Calculated properties

Q: What does HSE06 give for monoclinic MgHg₂Se₂Te in Cm?
A: The theoretical direct band gap is 0.795 eV.

Q: What does mBJ give for rhombohedral PbMgC₂O₆ in R-3 (remark: doubtful)?
A: The electron effective mass is 1.67 m0.

Task: estimate the SCAN result for tetragonal LaMg₄Ge₃ in P4/mmm (constrained to the SrMg₄Ge₃ lattice).
Answer: density of states N(E) averaged over approximately EF ± 0.2 eV 0.317 states/eV per atom

Q: What does optPBE-vdW give for monoclinic In₃GaS₄Te₂ in Cm?
A: The energy relative to the composition-weighted average of Ga₂S₂Te and In₂S₂Te in their I41md forms is 0.384 meV/atom.

Task: estimate the WC result for monoclinic Nb₂V₄N₃ in C2.
Answer: density of states N(E) averaged over approximately EF ± 0.2 eV 0.539 states/eV per atom

Task: estimate the PET-OMat-S (machine-learned potential) result for orthorhombic Ti₅VNiPd in Pmm2 (+3% biaxial strain parallel to (100)).
Answer: elastic strain energy 17.75 meV/atom and direction-averaged in-plane stress σip (positive for tension) 5.965 GPa

Task: estimate the MACE-MPA-0 (machine-learned potential) result for hexagonal Rb₂Ga₂SiGe in P-6m2 ((0001) biaxial strain, ε∥ = +3%, ε⊥ = 0) (remark: without LO-TO splitting).
Answer: top zone-centre optical mode 243 1/cm

Q: What does vdW-DF2 give for tetragonal BaAu₂Si₂ in I4/mmm?
A: The lowest optical phonon frequency at Γ (imaginary shown as negative) is 41.76 1/cm.

Q: What does PET-MAD-S 1.6 (machine-learned potential) give for Cd6TeSe5 in P31m?
A: The incompressibility is 45 GPa.

Task: estimate the PBEsol result for rhombohedral LiK₂BiBr₆ in R-3 (constrained to the LiK₂BiCl₆ lattice) (remark: without LO-TO splitting).
Answer: top zone-centre optical mode 317 1/cm

Task: estimate the PBEsol result for tetragonal AlB₂N₂P in I-4m2 (+3% [001] uniaxial strain).
Answer: theoretical direct band gap 1.090 eV

Task: estimate the r2SCAN+D3(BJ) result for BeSe in P42/mnm.
Answer: ΔEf -0.86 eV per atom

Q: What does TM give for tetragonal Cs₂SbOCl₅ in I4mm (remark: doubtful)?
A: The orientationally averaged effective hole mass (harmonic average) is 3.758 m0.

Task: estimate the PET-MAD-S 1.6+D3(BJ) (machine-learned potential) result for monoclinic MgV₂O₆ in C2/m (-1.6% biaxial strain parallel to (001)).
Answer: elastic strain energy 1.570 meV/atom and direction-averaged in-plane stress σip (positive for tension) -1.153 GPa

Q: What does r2SCANh give for monoclinic Cd₃HgSTe₃ in Pm?
A: The theoretical bandgap is 1.02 eV.

In the lab, RbSrCO3F (P-6m2) shows a volume of 16.65 Å³/atom (293 K, diffraction).
Q: What does r2SCAN give for hexagonal RbSrCO₃F in P-6m2?
A: The cell volume per atom is 16.6 Å^3/atom.